formula	space group	system	method	remark	result	observed
monoclinic LaSbS₂Br₂	P2₁/c, monoclinic	-	r2SCAN	-	volume 29.6 Å³/atom	volume 28.48 Å³/atom (diffraction)
YInO3	P63cm	-	RPBE	-	lattice constant a 6.402 Å; lattice constant c 12.461 Å	a = 6.273, c = 12.256 Å (powder X-ray diffraction)
tetragonal lanthanum oxide bromide (LaOBr)	P4/nmm, tetragonal	-	rev-vdW-DF2	-	lattice constant a 4.140 Å; lattice constant c 7.421 Å	a = 4.14, c = 7.36 Å (PbFCl type)
cubic uranium(II) oxide (UO)	Fm3̄m, cubic	-	rev-vdW-DF2	-	volume 14.1 Å³/atom	volume 14.89 Å³/atom (diffraction)
rock-salt YSb	Fm-3m	-	PBE+D3	-	volume 28.7 Å³/atom	volume 29.28 Å³/atom (diffraction)
romarchite (tin(II) oxide)	-	-	B3LYP	it relaxed far from the starting structure	formation energy -1.29 eV/atom	formation enthalpy -285.8 kJ/mol (romarchite)
monoclinic CeTl₂P₂S₇	P2₁/c, monoclinic	-	HSEsol	-	calculated band gap 3.10 eV	-
triclinic cupric tungstate	-	-	HSEsol, Reuss's bound, as under hydrostatic pressure	-	bulk modulus 89 GPa	bulk modulus 139 GPa (triclinic cuproscheelite, high-pressure powder x-ray diffraction)
AlH3	R-3c	on the r2SCAN structure	AFQMC	-	cohesive energy 2.74 eV per atom	cohesive energy 2.67 eV per atom
B2 zirconium cobalt	Pm3̄m, cubic	-	vdW-DF2	in its own antiferromagnetic order	magnetic moment 0.00 μB/atom	-
calcium metagermanate perovskite	Pnma, orthorhombic	-	MS2	-	elastic constant C33 330 GPa; elastic constant C44 128 GPa; elastic constant C66 143 GPa	-
alpha-BeCl2	Ibam	-	revTPSS	it relaxed far from the starting structure	lattice constant a 6.646 Å; lattice constant b 12.095 Å; lattice constant c 5.258 Å	a = 5.285, b = 9.807, c = 5.227 Å (diffraction, on the paper's own axes)
chalcopyrite silver selenogallate	-	-	PBE0	-	calculated band gap 2.01 eV	band gap 1.8 eV (chalcopyrite, 298 K)
cubic Sn₇Ru₃	Im3̄m, cubic	-	HSEsol	-	lattice constant a 9.266 Å	a = 9.353 Å (293 K, diffraction)
cubic boron nitride	-	-	AM05	-	isotropic shear modulus 389 GPa; isotropic Young's modulus 874 GPa; isotropic Poisson's ratio 0.121; elastic constant C11 793 GPa; elastic constant C12 180 GPa; elastic constant C13 180 GPa	shear modulus 409 GPa (cubic, isotropic average), Young's modulus 890 GPa (cubic, polycrystal, sintered single-phase compact), Poisson's ratio 0.12 (single crystal, dense-aggregate value from single-crystal elastic constants), C11 820 GPa, C12 190 GPa (cubic, 298 K)
orthorhombic europium manganite (EuMnO₃)	Pnma, orthorhombic	-	vdW-DF-cx	-	formation energy -2.59 eV/atom	-
hedenbergite (FeCaSi₂O₆)	-	-	PBE0	-	bulk modulus 108 GPa	bulk modulus 120 GPa (hedenbergite)
rock-salt rubidium fluoride	Fm3̄m, cubic	-	HSE06	-	calculated least direct gap 7.63 eV	band gap 10.3 eV
D03 triiron aluminide	-	-	r2SCAN	-	spin moment of Fe 2.64 μB	ordered moment 2.14 μB (ordered bcc, for Fe, Fe site with eight Fe neighbours)
scheelite-type BaWO4	I41/a	-	HSEsol	the highest polar mode's	TO phonon at Γ 831 cm⁻¹	-
orthorhombic In₂Ba₂Se₅	Pbca, orthorhombic	cell and ions relaxed in r2SCAN+rVV10	PBE0	-	calculated least direct gap 3.02 eV	-
Cu2Sb-type dimanganese antimonide	-	-	vdW-DF-cx	-	formation energy 0.04 eV/atom	formation enthalpy -7.8 kcal/mol (298 K)
periclase (magnesium monoxide)	-	r2SCAN-optimized structure	diffusion Monte Carlo	-	cohesive energy 5.14 eV per atom	cohesive energy 239 kcal/mol, or 5.18 eV per atom (six-coordinate structure)
tetragonal plumbous oxide (PbO)	P4/nmm, tetragonal	-	r2SCAN	-	volume 21.2 Å³/atom	volume 19.68 Å³/atom (77 K, diffraction)
rock-salt RbBr	Fm-3m	-	PET-OMATPES (a learned potential that was trained on r2SCAN), at its own relaxed structure and not DFT's	-	formation energy -2.05 eV/atom	formation enthalpy -389.2 kJ/mol (298 K)
forsterite (dimagnesium silicate)	Pnma, orthorhombic	-	B3LYP	-	formation energy -3.10 eV/atom	formation enthalpy -3.2189 eV/atom (298 K)
mixed-valence perovskite AuCsBr₃	-	-	MS2	-	formation energy -0.92 eV/atom	-
NaCrSi2O6	C2/c	-	PBE+U	-	bulk modulus 118 GPa	bulk modulus 134 GPa (with a fitted pressure derivative of 2.0, by high-pressure x-ray diffraction, on a single crystal)
TbPO4	I41/amd	-	PBE+D3	the highest of several in any direction	LO phonon at Γ 1149 cm⁻¹	-
cubic diberyllium carbide (Be₂C)	Fm3̄m, cubic	-	HSE06+D3	-	elastic constant C33 643 GPa; elastic constant C44 244 GPa; elastic constant C66 244 GPa	-
spinel Cr₂ZnSe₄	-	-	optB86b-vdW	-	volume 20.8 Å³/atom	-
monoclinic W₁₀O₂₉	P2/m, monoclinic	-	r2SCAN+D4	-	magnetic moment 0.00 μB/atom	-